Janus SnSSe (space group P3m1, no. 156), uniaxial strain ∥ [11-20]: +3.6%; PBE+D3(BJ); mean strain normal to the load axis -1.184 %
L12 FeNi3 (space group Pm-3m, no. 221); PBEsol; D(E) averaged from about 0.2 eV below to about 0.2 eV above EF 0.748 states/eV per atom; ⟨vF⟩ 3.184 10⁵ m/s; spin polarisation near the Fermi level -59.90 %; modulus of rigidity (Hill average) 108.1 GPa; aggregate Young's modulus Y (VRH) 279.3 GPa; elastic modulus C11 312.6 GPa [expt.: C11 250.8 GPa (rectangular parallelepiped resonance)]
HfTa2CN2 (space group P3m1); r²SCAN; volume 11.2 Å³ per atom
NiHfO3 (space group R3c); r²SCAN (remark: doubtful); harmonic mean of the directional hole effective masses 4.421 m_e
rhombohedral ordered In0.5Ga0.5Se (space group R3m, no. 160), +3% equibiaxial strain in (0001); PBE+D3(BJ); frequency of the lowest Γ-point optical mode (negative values denote imaginary frequencies) 46.02 cm^-1
orthorhombic HfO2 (space group Pnma, no. 62); PBE; effective mass of electrons 0.61 m_e
rhombohedral YAlN2 (space group R-3m, no. 166); WC; harmonic mean of the directional hole effective masses 0.454 m_e
cubic SrMnO3 (space group Pm-3m, no. 221), at 4.5 GPa; rSCAN; total magnetic moment per atom 0.61 μ_B/atom
CsP4F13 (space group I-4); PBE (remark: doubtful: it includes the strain energy of another functional's geometry); formation energy -2.39 eV/atom
monoclinic SnGeSi10 (space group Cm, no. 8), +1.2% equibiaxial strain in (001); SevenNet-0 (machine-learned potential); energy relative to the unstrained structure 2.825 meV per atom; average in-plane stress (σxx + σyy)/2 (tensile > 0) 1.696 GPa
rhombohedral ordered InGa0.5Al0.5O3 (space group R3, no. 146), at 2.5 GPa; PBE+D4; calculated energy gap 2.06 eV
monoclinic WTi2SnS8 (space group C2/m, no. 12), uniaxial ε_[001] = +2%, ε⊥ = 0; PET-MAD-S 1.6 (machine-learned potential); energy relative to the unstrained structure 1.756 meV per atom; longitudinal stress in uniaxial tension (+) or compression (−) 0.995 GPa
orthorhombic ordered W0.5Mo0.5Si2 (space group Cmmm, no. 65), -1.5% equibiaxial strain in (100); PBE; D(E) averaged from about 0.2 eV below to about 0.2 eV above EF 0.076 states/eV per atom
MgGeC2N4 (space group C2/m); PET-OMAD-S (machine-learned potential) (remark: without LO-TO splitting); highest-frequency Γ mode without LO–TO splitting 2021 cm^-1
trigonal ordered MnSe0.5Te0.5 (space group P3m1, no. 156); PBEsol (remark: not the ground state); elastic modulus C33 67.73 GPa; elastic modulus C44 6.27 GPa; maximum spin magnetic moment on a single atom 4.611 μB; ν (Hill average) 0.427; speed of sound (longitudinal, polycrystalline) 3.554 km/s; transverse wave speed cT in a polycrystalline solid 1.266 km/s
monoclinic ordered GeS0.25Se0.5Te0.25 (space group Pm, no. 6), applied [100]–[010] shear of +3.38%; LDA (remark: doubtful); effective mass of electrons 0.21 m_e